## CuAu-type copper indium diselenide, [001] axis strained uniaxially by +2%
optB88-vdW results
lowest q = 0 optical phonon frequency ν_opt (minus sign if imaginary): 47.39 cm⁻¹

## RuCuAl [F-43m]
GGA-PBE results
lowest q = 0 optical phonon frequency ν_opt (minus sign if imaginary): 181.1 cm⁻¹

## AgRu3 [Pm-3m, No. 221]
PET-OMat-S (machine-learned potential) results
lowest q = 0 optical phonon frequency ν_opt (minus sign if imaginary): 62.57 cm⁻¹

## hexagonal lithium iodate, [0001] axis strained uniaxially by +2%
GGA-PBEsol results
lowest q = 0 optical phonon frequency ν_opt (minus sign if imaginary): 105.5 cm⁻¹
mean electronic dielectric constant ε∞: 3.995
static refractive index n(0) averaged over directions: 1.999
double refraction (ne − no): -0.126
experimental value: unstrained LiIO3 (P63): electronic permittivity = 3.61 (in the basal plane, measured optical dielectric tensor); unstrained LiIO3 (hexagonal, P63): refractive index = 1.883 (at 633 nm); unstrained LiIO3 (α, P63): size of the birefringence = 0.15 (single crystal, approximate, no - ne)

## half-Heusler titanium cobalt antimonide, under an applied pressure of 6 GPa
rev-vdW-DF2 results
lowest q = 0 optical phonon frequency ν_opt (minus sign if imaginary): 245.4 cm⁻¹

## Ti2TaNbW4 [P2/m, No. 10]
PET-OMat-S (machine-learned potential) results
lowest q = 0 optical phonon frequency ν_opt (minus sign if imaginary): 75.24 cm⁻¹

## wurtzite gallium(III) phosphide
SevenNet-0+D3(BJ) (machine-learned potential) results
lowest q = 0 optical phonon frequency ν_opt (minus sign if imaginary): 78.80 cm⁻¹

## CoPt3GeSi3 [Pm, No. 6]
PET-OMat-S (machine-learned potential) results
lowest q = 0 optical phonon frequency ν_opt (minus sign if imaginary): 45.30 cm⁻¹

## R8 Si [R-3], +0.5% uniaxial strain along [0001]
GGA-PBE results
lowest q = 0 optical phonon frequency ν_opt (minus sign if imaginary): 130.0 cm⁻¹

## InB3Sb4 [Pmm2]
PET-OMAD-S (machine-learned potential) results
lowest q = 0 optical phonon frequency ν_opt (minus sign if imaginary): 57.21 cm⁻¹

## ordered Ga0.25Al0.75N [P-43m, No. 215]
LDA results
lowest q = 0 optical phonon frequency ν_opt (minus sign if imaginary): 248.2 cm⁻¹
mean electronic dielectric constant ε∞: 4.792
static refractive index n(0) averaged over directions: 2.189
double refraction (ne − no): 0.000

## InAlPSb [P-4m2, No. 115]
WC results
lowest q = 0 optical phonon frequency ν_opt (minus sign if imaginary): 44.48 cm⁻¹